Simulation summary

V-Ta-Ir compound V₂TaIr in P4₂/mmc, #131 by PET-MAD-S 1.6 (machine-learned potential) -> lowest zone-centre optic mode frequency (negative when imaginary) 107.1 cm⁻¹
strontium scandium niobium oxide Sr₂ScNbO₆ in Fm3̄m, #225 by LDA (remark: doubtful: it includes the strain energy of another functional's geometry) -> E_form -3.49 eV atom⁻¹
Ca₂Zr₂PbGeO₁₀ in P1, #1 by AM05 (remark: doubtful: it includes the strain energy of another functional's geometry) -> mixing energy relative to CaZrGeO₅ and CaZrPbO₅ in the P1̄ structure 17.46 meV per atom
CaZrN2 in R-3m, at 8 GPa by SevenNet-0 (machine-learned potential) (remark: without LO-TO splitting) -> maximum zone-center phonon frequency (no LO-TO splitting) 592 cm⁻¹
ordered Sn₀.₅Ge₁.₅C in P3m1, #156, (0001) in-plane biaxial strain of +1.6% by PBEsol -> theoretical energy band gap 0.00 eV
BaGa₂B₂O₇ in R32, #155 by PBEsol+D3(BJ) -> E_form -2.37 eV atom⁻¹
Rh-Sn compound RhSn₂ in Fm3̄m, #225 by WC -> volume per atom 21.2 A^3/atom [experiment: RhSn2 (I4/mcm): volume 19.25 Å³/atom (diffraction)]
ordered Cd₀.₂Mg₀.₈S₀.₂Se₀.₈ in I4̄m2, #119 by HISS -> theoretical energy band gap 3.48 eV
strontium magnesium phosphide SrMg₂P₂ in P3̄m1, #164 by PET-OMAD-S (machine-learned potential) -> single-crystal elastic constant C44 47.60 GPa, Poisson's ratio (Hill) 0.202, v_L (polycrystal) 6.082 km/s, polycrystalline shear wave velocity 3.716 km/s, Debye temperature derived from elastic moduli 431.3 K
Lu₂BiSbO₈ in C2, #5 by r2SCAN -> unit cell dimension a 7.006 Å, b 10.90 Å, lattice parameter c 5.110 Å, crystallographic density D_x 9.064 g/cm^3, average nearest-neighbor distance ⟨d_NN⟩ 2.034 Å, conventional unit cell angle β 130.6 deg
magnesium silver chloride MgAgCl₃ in R3̄, #148, +4.5% (0001) biaxial strain, out-of-plane dimension fixed by HSE06 -> theoretical smallest direct gap 4.675 eV
In₃AlNP₃ in Cm, #8, shear strain of +5.4% between the [001] and [010] directions by GFN1-xTB (tight binding) -> ΔE vs. the undeformed cell 5.158 meV per atom, τ 1.386 GPa